crystal & symmetry & system & theory & cell volume per atom [A^3/atom] & measured \\
\hline
ordered Sn$_{0.1}$Si$_{0.3}$Ge$_{0.6}$ & Cm, no. 8 & pressure: 2 GPa & r²SCAN & 22 & - \\
Na$_2$BiInTe$_4$ & P2/m, no. 10 & - & GGA-PBEsol & 31 & - \\
beta-PdCu & - & - & SCAN+rVV10 & 13 & volume 13.34 Å³/atom (diffraction) \\
ZrTiSi & I4/mmm, no. 139 & (001) in-plane biaxial strain of -1.2% & GGA-PBEsol & 17 & - \\
Ti$_2$Nb$_2$Ru & I4/mmm, no. 139 & - & mBEEF & 16 & - \\
ordered Ga$_{0.5}$Al$_{0.5}$P$_{0.25}$As$_{0.75}$ & Fmm2, no. 42 & (001) in-plane biaxial strain of +0.75% & r²SCAN & 22 & - \\
rock-salt SnTe & Fm-3m & -0.75% uniaxial strain along [001] & r²SCAN & 32 & unstrained SnTe (Fm-3m): volume 31.11 Å³/atom (diffraction) \\
Ti$_2$WCu & P4/mmm, no. 123 & - & PET-OMat-S (machine-learned potential) & 15 & - \\
Mg$_2$HfO$_4$ & Fd$\bar{3}$m, no. 227 & pressure: 4 GPa & r²SCAN & 11 & - \\
PdPt$_2$Sb$_2$ & R$\bar{3}$m, no. 166 & - & r²SCAN & 20 & - \\
Pb$_4$CdSTe$_4$ & R3m, no. 160 & - & GGA-PBEsol & 30 & - \\
Ga2Te3 & I41md & -0.75% biaxial strain in the (001) plane & rev-vdW-DF2 & 35 & - \\
WCo$_2$Ni & P4/mmm, no. 123 & - & r2SCAN-L & 12 & - \\
LaCo$_2$Ge$_2$ & I4/mmm, no. 139 & - & SOGGA & 16 & - \\
La$_3$TlZn$_2$ & P$\bar{3}$m1, no. 164 & - & PET-OMat-S (machine-learned potential) & 28 & - \\
yttrium disilicide (YSi$_2$) & P6/mmm, no. 191 & -0.8% [0001] uniaxial strain & DFT-LDA & 18 & unstrained YSi2 (P6/mmm): volume 17.53 Å³/atom (diffraction) \\
ordered Zr$_{0.25}$Ti$_{0.5}$Hf$_{0.25}$O$_2$ & Cmmm, no. 65 & - & PET-OMAD-S (machine-learned potential) & 11 & - \\
Ag$_5$In & P$\bar{6}$2m, no. 189 & - & AM05 & 17 & - \\
PdNO$_2$F$_6$ & Cmmm, no. 65 & pressure: 1.5 GPa & rVV10 & 12 & - \\
Nb$_2$VRh & P4/mmm, no. 123 & (001) in-plane biaxial strain of +1.5% & SG4 & 16 & - \\
CaSnTe$_2$ & P4/mmm, no. 123 & - & GGA-PBEsol & 31 & - \\
BaY$_2$O$_3$ & C2/m, no. 12 & - & r²SCAN & 16 & - \\
NbGaN$_2$ & P3m1, no. 156 & - & MS-PBEl & 13 & - \\
ordered In$_{0.75}$Ga$_{0.25}$Te$_{0.5}$Se$_{0.25}$S$_{0.25}$ & Cm, no. 8 & - & HSE06+D3(BJ) & 30 & - \\
Sr$_2$N$_2$Cl & C2/c, no. 15 & (001) in-plane biaxial strain of -2% & MACE-MPA-0 (machine-learned potential) & 20 & - \\
BaSbO$_3$ & R$\bar{3}$, no. 148 & - & r2SCAN-L & 15 & - \\
Na$_2$BrF & P4/mmm, no. 123 & - & GGA-PBEsol & 21 & - \\
Ta$_4$WN$_5$ & P$\bar{6}$m2, no. 187 & - & SevenNet-l3i5 (machine-learned potential) & 11 & - \\
MoRu & P$\bar{6}$m2, no. 187 & - & optB88-vdW & 15 & - \\
KLaSi$_2$O$_6$ & Fm$\bar{3}$m, no. 225 & - & LC-ωPBE & 10 & - \\
Ag$_2$CS$_3$ & P2$_1$/m, no. 11 & - & HSE06+D3(BJ) & 20 & - \\
Cu3Sn & P63/mmc & -2% biaxial strain in the (0001) plane & PET-OMAD-S (machine-learned potential) & 14 & unstrained Cu3Sn (Cmcm): volume 14.28 Å³/atom (293 K, diffraction) \\